DFT results

Within PBEsol, ScGe2 [Cmcm, orthorhombic] (+2% (001) biaxial strain) is found to have an atomic volume of 18.3 A^3/atom.
Within rSCAN, LiGaS2 [P-4m2, tetragonal] is found to have an atomic volume of 19.6 A^3/atom. Experimentally, LiGaS2 (Pna21) has a volume of 20.01 Å³/atom (diffraction).
Cd2STe [Pmn2_1, orthorhombic] was studied in SCAN+rVV10, where its atomic volume equals 29.3 A^3/atom.
KNa4Br5 [R-3m, rhombohedral] was studied in LDA, where its atomic volume equals 26.1 A^3/atom.
Ca2RhNiZn [Imm2, orthorhombic] was studied in PBEsol, where its atomic volume equals 19.0 A^3/atom.
SrC2 [C2/m] was studied in PBEsol, where its atomic volume equals 18.7 A^3/atom. Experimentally, SrC2 (I4/mmm) has a volume of 19.09 Å³/atom (diffraction).
Within HSE06, RuO2 [P42/mnm] (+1.5% biaxial strain in the (110) plane) is found to have an atomic volume of 10.4 A^3/atom. Experiment gives unstrained RuO2 (P42/mnm) a volume of 10.46 Å³/atom (diffraction).
Fe3GaSb2 [P6/mmm, hexagonal] was studied in r2SCAN, where its atomic volume equals 17.7 A^3/atom.